Computed values

MgZn₃Se₂Te₂ (space group #156), +2.4% (0001) biaxial strain, out-of-plane dimension fixed | PET-OMat-S (machine-learned potential) | E_strain 9.837 meV atom⁻¹ | ⟨σ_∥⟩ (tension positive) 2.249 GPa
MnHfSi (space group P63/mmc), on the lattice of BeHfSi | DFT-PBEsol | total magnetic moment per atom 0.0 Bohr magnetons per atom
Ba₂MnReSb₄ (space group #119), +1.5% uniaxial strain parallel to [110] | DFT-PBE | a 4.369 Å | unit-cell edge length c 24.82 Å | ρ 7.029 g/cc | nearest-neighbor distance averaged over all atoms 3.000 Å | shortest center-to-vertex distance in the Re coordination polyhedron 2.693 Å | distance from rhenium to the furthest atom in its first coordination sphere 2.693 Å
La₂ScAlO₆ (space group #123) | DFT (LDA) | E_f -3.7 eV/atom
InAl₂GaS₆ (space group #146), +3.6% (112̄0) biaxial strain, out-of-plane dimension fixed | HSE06@PBE | calculated minimum direct energy gap 2.237 eV
GaFeO₃ (space group #148) | DFT-PBE | a 5.087 Å | unit-cell edge length c 13.74 Å | ρ 5.613 g/cc | nearest-neighbor distance averaged over all atoms 1.952 Å; vs observed: GaFeO3 (phase not stated): density 5.53 g/cm³ (Ga(2-x)Fe(x)O3 with x about 1, orthorhombic)
Bi₂Te₂S, 2D form, uniaxial Δa/a_0 = +3.6%, with a the shortest lattice vector | PET-OMat-S (machine-learned potential) | E_strain 6.716 meV atom⁻¹ | uniaxial membrane stress (negative in compression) 1.802 N/m
A15 Mo₃Ga, under uniaxial strain of +1.5% in the [001] direction, other dimensions fixed | DFT (r2SCAN) | nearest-neighbor distance averaged over all atoms 2.552 Å | shortest center-to-vertex distance in the Mo coordination polyhedron 2.467 Å | distance from molybdenum to the furthest atom in its first coordination sphere 3.058 Å
ordered Ge₀.₅Si₀.₅O₂ (space group #5), +4.5% uniaxial strain parallel to [001] | DFT (r2SCAN) | electron band mass 0.60 m_0
MnFePdNi9 (space group P4mm) | DFT-PBE | ρ 8.927 g/cc | nearest-neighbor distance averaged over all atoms 2.507 Å | a 3.589 Å | unit-cell edge length c 10.76 Å | average distance from the Pd site to its 12 nearest neighbors 2.575 Å
MgAl₂ (space group #69) | PBE+D3(BJ) | electronic density of states near the Fermi level (within about 0.4 eV) 0.392 states/eV per atom
germanium(II) sulfide (space group #186), external pressure of 2 GPa | DFT-PBEsol | ρ 3.780 g/cc; vs observed: GeS (amorphous) at ambient pressure: density 3.31 g/cm³ (red-brown form, specific gravity)
PdAuSn₈ (space group #21), -1.5% uniaxial strain parallel to [010] | DFT (LDA) | atomic volume 23 A^3/atom
PbFCl-type SrFBr, -3% uniaxial strain parallel to [110] | DFT-PBE | wavenumber of the lowest-lying optical phonon at the Brillouin zone centre (negative if imaginary) 78.29 cm-1 | mean high-frequency relative permittivity 3.148 | static refractive index n(0) averaged over directions 1.774; vs observed: unstrained SrFBr (P4/nmm): refractive index 1.711 (powder, at 589 nm, along c, grain immersion in white light)
InGa3As4 (space group Cm) | optB88-vdW | calculated electronic band gap 0.0 eV; vs observed: In0.25Ga0.75As (alloy, F-43m): band gap 1.18 eV (film, strained on GaAs, optical measurement)
Zr2SSe3 (space group P3m1) | DFT (LDA) | calculated electronic band gap 0.2 eV
GaIn3O6 (space group R-3) | SevenNet-l3i5 (machine-learned potential) | Hill-averaged shear modulus G_H 57.60 GPa | polycrystalline Young's modulus (Hill) 149.3 GPa | c11 254.4 GPa | c12 115.1 GPa | c13 64.54 GPa | c33 154.2 GPa
Pt₃NiSi₄ (space group #6), (001) in-plane biaxial strain of +1% | revPBE | electronic density of states near the Fermi level (within about 0.2 eV) 0.252 states/eV per atom
Li2HgGeO4 (space group C2221), +1.5% uniaxial strain along [010] | DFT-PBE | calculated electronic band gap 1.6 eV
alpha-cristobalite-like carbon dioxide | DFT-PBEsol | atomic volume 8 A^3/atom; vs observed: CO2 (Pa-3): volume 14.82 Å³/atom (150 K, diffraction)
zirconium(IV) selenide, 2D form | HSEsol | calculated electronic band gap 1.1 eV
Au₂Ag₃In₃ (space group #25), -1.5% uniaxial strain parallel to [100] | DFT-PBEsol (remark: doubtful) | E_strain 0.775 meV atom⁻¹
K₄PbI₆ (space group #55) | HSE03 | calculated electronic band gap 3.7 eV
CsRbPtI₆ (space group #216), (111) in-plane biaxial strain of -0.8% | CHGNet 0.3.0 (machine-learned potential) | atomic volume 43 A^3/atom
CdAl₂SnO₆ (space group #164), (0001) in-plane biaxial strain of +1.5% | MACE-MPA-0+D3(BJ) (machine-learned potential) | atomic volume 12 A^3/atom
perovskite strontium ferrate(IV), in the unit cell of BaFeO₃ | PW91 | electronic density of states near the Fermi level (within about 0.2 eV) 0.216 states/eV per atom | spin polarisation near the Fermi level -15.42 % | largest local magnetic moment (spin contribution) 2.962 μ_B; vs observed: unstrained SrFeO3 (cubic perovskite, Pm-3m): ordered moment 2.7 μB (for Fe, 77 K, stoichiometric, helical order)
PtPb₂ (space group #164), in the unit cell of PtSb₂ | PBE+D3(BJ) | electronic density of states near the Fermi level (within about 0.2 eV) 0.453 states/eV per atom | avg. Fermi velocity v_F 11.58 10⁵ m/s | c11 125.0 GPa | c12 80.85 GPa | c13 118.2 GPa | c33 122.4 GPa
CsSnClI₂ (space group #47), (001) in-plane biaxial strain of +0.5% | DFT-PBEsol | calculated electronic band gap 1.5 eV
ordered Ba₀.₅Sr₀.₅F₂ (space group #227) | DFT-PBE | E_f -3.9 eV/atom
Hf₂CN (space group #166) | SevenNet-l3i5 (machine-learned potential) | atomic volume 12 A^3/atom
LaLuIn₂O₆ (space group #121), in the unit cell of LaLuSc₂O₆ | DFT (LDA) | calculated electronic band gap 2.5 eV
CdZnCl4, sheet, +0.5% biaxial strain in its plane | DFT (r2SCAN) | electron affinity 3.6 eV